DFT results

Compound; Space group; System; Functional; Remark; Result; lab value
cubic Sc6Sn2C; #225; -; hybrid DFT (HSE06); -; volume 20.6 Å³ per atom; -
hexagonal LuHBrI; #186; -; PET-MAD-S 1.6+D3(BJ) (machine-learned potential); -; "elastic constant C44 9.28 GPa; Poisson's ratio (Hill average) 0.227"; -
orthorhombic Si7C; #25; -; PET-MAD-S 1.6 (machine-learned potential); -; volume 17.2 Å³ per atom; -
tetragonal RuPd2NiGe2; #115; -; DFT (PBEsol); -; phonon-limited resistivity at 300 K 68.0 μΩ cm; -
hexagonal VCuNi; #187; -; HISS; -; computed band gap 0.00 eV; -
tetragonal LaY3Fe4C4; #107; -; DFT (PBEsol); -; bulk modulus 96 GPa; -
triclinic SnTeSe; #1; -; rVV10; -; "density 6.093 g/cm³; mean distance to the nearest neighbour 2.899 Å; lattice constant a 7.066 Å; lattice constant b 7.073 Å; lattice constant c 7.160 Å; mean distance from Se to its 3 nearest neighbours 2.865 Å"; -
LaCoGa5; P4/mmm; -; MACE-MPA-0 (machine-learned potential); without LO-TO splitting; highest zone-center phonon 217 cm⁻¹; -
rhombohedral CdSnAsSb; #160; -; HSE12; -; volume 31.5 Å³ per atom; -
Be2SnSiP4; I-4; -; evGW@r2SCAN; -; computed band gap 1.89 eV; -
β-magnesium silicide; -; at 1.5 GPa; DFT (PBEsol); without LO-TO splitting; highest zone-center phonon 295 cm⁻¹; Mg2Si (Fm-3m) at ambient pressure: highest zone-centre phonon 266.9 cm⁻¹ (300 K, infrared-active TO mode)
hexagonal ordered Zr0.5Ti0.5N; #187; -; DFT (r2SCAN); -; "resistivity from phonons at 300 K (in the basal plane) 31.28 μΩ cm; resistivity from phonons at 300 K (along c) 12.25 μΩ cm; electron-phonon coupling constant λ 0.388; electrons' mean free path at 300 K 7.943 nm"; -
triclinic BaLaZnNbO6; #1; -; RS-DDH; -; computed band gap 5.21 eV; -
orthorhombic ordered Sn0.5Ge0.5O2; #65; +3% biaxial strain in the (001) plane, other dimensions held; GW (G₀W₀@HSE06); -; computed band gap 2.94 eV; -
rhombohedral silver aluminum disulfide; #166; -; DD-RSH-CAM; -; computed smallest direct gap 3.291 eV; AgAlS2 (I-42d): band gap 3.13 eV (single crystal, room-temperature gap)
cubic ordered HgTe0.75S0.25; #215; -; SOGGA11; -; "shear modulus (Hill average) 13.30 GPa; Young's modulus (Hill average) 34.57 GPa; highest zone-centre vibration of the computed cell 180.7 cm⁻¹; energy of mixing from HgTe and HgS in the F-43m structure 20.43 meV/atom; Poisson's ratio (Hill average) 0.299; longitudinal speed of sound in a polycrystal 2.579 km/s"; -